monoclinic CoMnNi<sub>6</sub> in C2/m, ε<sub>biax</sub> = -0.5% in the (001) plane by DFT-PBEsol => net magnetization 1.08 μB/atom
HgMn3S2Te2 in P3m1 by DFT-PBEsol => net magnetization 1.83 μB/atom
monoclinic CrNaSe<sub>2</sub> in C2/m by DFT-PBE (remark: not the ground state) => net magnetization 0.00 μB/atom [observed: CrNaSe2 (R-3m): saturation moment per atom 0.75 μB (single crystal, in a saturating field, 2 K, SQUID magnetometry)]
monoclinic copper diselenite in C2/c, ε<sub>biax</sub> = -0.75% in the (010) plane by LDA+U (remark: not the ground state) => net magnetization 0.00 μB/atom
tetragonal vanadium dioxide in I4<sub>1</sub>/a, lattice parameters set to NbO<sub>2</sub> values by DFT-PBE => net magnetization 0.33 μB/atom
rhombohedral CaFe<sub>4</sub>O<sub>8</sub>Zn in R3m, -4.5% [1-100] uniaxial strain, lateral dimensions fixed by DFT-PBE (remark: doubtful: the cells may differ in a second way, such as a distortion that only some of them made, so their differences needn't come from the stated change) => net magnetization 0.52 μB/atom
orthorhombic CoCuY in Imma by DFT (LDA) => net magnetization 0.10 μB/atom
B2 MnPd by PW91 => net magnetization 0.00 μB/atom
monoclinic Fe<sub>2</sub>PtSb<sub>8</sub>V in P2/m by DFT-PBE => net magnetization 0.00 μB/atom
Pd2Mn3O8 in R-3m by PBE+U => net magnetization 0.00 μB/atom
rhombohedral CrRu<sub>3</sub>Si<sub>4</sub> in R3 by DFT-PBEsol => net magnetization 0.17 μB/atom
monoclinic Ca<sub>3</sub>Cr<sub>2</sub>MnO<sub>8</sub> in P2<sub>1</sub> by PBE+U => net magnetization 0.64 μB/atom
tetragonal CoCuHg<sub>2</sub> in P4/mmm by DFT-PBE => net magnetization 0.34 μB/atom
tetragonal C<sub>2</sub>CrTa in P4/mmm by DFT-PBE => net magnetization 0.56 μB/atom
rhombohedral CdNiO<sub>2</sub> in R-3m by BLYP => net magnetization 0.50 μB/atom
tetragonal O<sub>4</sub>TaTi in P-4m2, under 12 GPa pressure by RPBE => net magnetization 0.15 μB/atom